DFT results

Crystal & Space group & System & Method & Remark & Result & experiment \\
\hline
TiV$_2$NbO$_8$ & No. 10 & pressure: 2.5 GPa & DFT-LDA & - & density of states within about 0.4 eV of the Fermi level 0.531 states/eV per atom; spin polarisation near the Fermi level 66.14 %; largest spin moment on one atom 1.064 μB & - \\
Pb$_4$CGe$_3$ & No. 156 & - & DFT-LDA & doubtful: it includes the strain energy of another functional's geometry & formation energy 0.64 eV per atom & - \\
Ba3Ti2O7 & Imm2 & - & GGA-PBEsol & - & volume 14.1 Å³ per atom & - \\
V$_3$WC$_4$ & No. 123 & - & GGA-PBEsol & doubtful & elastic Debye temperature 804.6 K & - \\
Ag$_2$NiAu & No. 123 & - & GGA-PBEsol & doubtful: the average over energy may be far from the value at the Fermi level itself, and can even change the other way & density of states within about 0.2 eV of the Fermi level 0.637 states/eV per atom & - \\
In$_4$Al$_2$Sb$_3$As$_3$ & No. 115 & - & r²SCAN & - & density 5.131 g/cm³; mean distance to the nearest neighbour 2.644 Å; lattice constant a 4.378 Å; lattice constant c 18.63 Å; mean distance from the Al site to its 4 nearest neighbours 2.607 Å & - \\
Ir6SnGe & P42/mcm & - & vdW-DF-C09 & - & density of states within about 0.4 eV of the Fermi level 0.716 states/eV per atom & - \\
ZrIrAs & No. 131 & - & HSE & - & density of states within about 0.4 eV of the Fermi level 0.485 states/eV per atom & - \\
Hf$_2$ZrTiO$_8$ & No. 111 & +0.5% biaxial strain parallel to (001) & GGA-PBEsol & without LO-TO splitting & highest zone-center phonon 726 cm⁻¹ & - \\
TiMo$_2$S$_8$ & No. 164 & - & r2SCAN+D3(BJ) & - & density 3.186 g/cm³; mean distance to the nearest neighbour 2.189 Å; lattice constant a 7.052 Å; lattice constant c 6.004 Å; mean distance from the Ti site to its 6 nearest neighbours 2.397 Å & - \\
Mo$_2$S$_3$ & No. 11 & +1% [010] uniaxial strain & r²SCAN & - & volume 16.8 Å³ per atom & unstrained Mo2S3 (P21/m): volume = 16.48 Å³/atom (diffraction) \\
Ti$_2$AlN MAX phase & - & - & GGA-PBEsol & - & formation energy -1.29 eV per atom & - \\